Crystal; Space group; Case; Theory; Result; experiment
ScTi2B4C; R-3m; -; PBEsol; "ρ_calc 4.38 g cm⁻³; electronic density of states at the Fermi level N(E_F) 0.22 per eV per atom"; -
tetragonal Li₂CaMg₂Cd₅; P4/mmm; -; r2SCAN; net magnetic moment μ 0.00 μB per atom; -
Rb2Ba2O3; I213; -; r2SCAN; "ρ_calc 4.91 g cm⁻³; cohesive energy E_c 3.97 eV/atom"; -
rhombohedral AgHf₄N₃; R-3m; -; PBEsol, at 300 K with vibrations; PBEsol volume at 300 K including vibrational effects 13.65 Å³/atom; -
orthorhombic BaAgCu₃Se₃; Cmcm; -; HSE06; calculated smallest direct gap 1.79 eV; -
orthorhombic Ga₇Ge₂Sb₉H₂; Amm2; -; r2SCAN; mean atomic volume 27.8 Å³/atom; -
rhombohedral YInSe₂; R-3m; gap: HSE06, wavelength: 589, thickness: 500; r2SCAN; calculated Kane parameter E_p for the transition across the lowest direct bandgap 0.98 eV; -
hexagonal LiAl₃; P6₃/mmc; -; PBEsol with the coupling to phonons; electronic specific heat coefficient γ 5.00 mJ/(mol K²); -
ZnP2S3; P-1; -; HSE06; calculated smallest direct gap 1.59 eV; -
wurtzite ZnO; P6₃mc; gap: G0W0, wavelength: 589, thickness: 500; G0W0@r2SCAN; calculated G0W0 band gap to which the spectrum is shifted 2.88 eV; band gap = 3.37 eV (wurtzite, bulk)
K2NaP; Cmcm; element: Na; PBEsol, harmonic; single-axis r.m.s. vibration amplitude of sodium at 298 K calculated with the PBEsol functional 0.203 angstrom; -
cubic KNa₂Sb; Fm-3m; -; r2SCAN+rVV10; net magnetic moment μ 0.00 μB per atom; -
monoclinic CaWO₄; P2/c; -; r2SCAN+rVV10; "maximum phonon frequency ω_max at the Gamma point (no NAC) 916 cm^-1; wavenumber of the most intense Raman band in the 120–400 cm⁻¹ region 270 cm^-1; Raman efficiency of the most intense line between 120 and 400 cm⁻¹ 120.3 10⁻⁹ per cm and steradian; combined scattering efficiency of all Raman peaks from 120 to 400 cm⁻¹ (longitudinal optical phonons omitted) 247.6 10⁻⁹ per cm and steradian; integrated intensity of the strongest Raman peak between 120 and 400 cm⁻¹ relative to the whole spectrum 10 %"; CaWO4 (I41/a): highest zone-centre phonon = 911 cm⁻¹ (room-temperature Raman scattering)
triclinic Cd₂B₂O₅; P-1; -; r2SCAN; net magnetic moment μ 0.00 μB per atom; -
cubic RhH; Fm-3m; -; r2SCAN; "maximum local magnetic moment 0.63 Bohr magnetons; μ_0M 0.52 T; magnitude of the spin polarisation P at the Fermi energy 43 %; FM stabilisation energy against the most favourable competing order 35 meV per magnetic atom"; -
Ca2MgAl2; Immm; -; r2SCAN; formation enthalpy -0.19 eV/atom; -
orthorhombic Cs₃CuPdS₄; Cmc2₁; -; r2SCANh; net magnetic moment μ 0.00 μB per atom; -
rutile TiO2; P42/mnm; gap: HSE06, wavelength: 589, thickness: 500; r2SCAN+rVV10 with independent particles and HSE06's gap, at long wavelengths; "n(0) (IPA) 2.45; long-wavelength birefringence in the independent-particle approximation 0.178"; refractive index = 2.7 (rutile, pigment), size of the birefringence = 0.287 (rutile, mean value)
cubic Lu₃SnC; Pm-3m; -; PBEsol; "e-ph-limited resistivity at 300 K, minimised over current direction 25.85 uOhm cm; ratio of the resistivity along the least conductive direction to that along the most conductive 1.00; line resistivity at 8 nm linewidth and 300 K (square cross-section) 58.5 uOhm cm"; -
cubic LiPt₂Zn; Fm-3m; -; r2SCAN; "minimum over directions of the r2SCAN phonon-limited resistivity ρ at 300 K 4.23 uOhm cm; resistivity anisotropy ρ_max/ρ_min (r2SCAN) 1; r2SCAN electron-phonon resistivity at 77 K in the Ziman approximation 0.82 uOhm cm; temperature coefficient of the phonon-limited resistivity at 300 K in r2SCAN 0.358 % per K; Drude momentum relaxation time at T = 300 K calculated with r²SCAN 24.1 fs; plasma energy ħω_p (r2SCAN) 6.94 eV"; -
tetragonal CsBrF; I4/mmm; -; r2SCAN+rVV10; "ρ_calc 4.31 g cm⁻³; formation energy with respect to competing phases -20 meV per atom; cohesive energy E_c 3.05 eV/atom"; -
Sr3RhSi; Amm2; -; r2SCAN; "ρ_calc 3.96 g cm⁻³; cohesive energy E_c 3.51 eV/atom"; -
BiTeAt; P-3m1; -; rev-vdW-DF2; formation enthalpy -0.29 eV/atom; -
hexagonal YNi₂Al₃; P6/mmm; -; PBEsol; ρ(300 K) 19.2 uOhm cm; -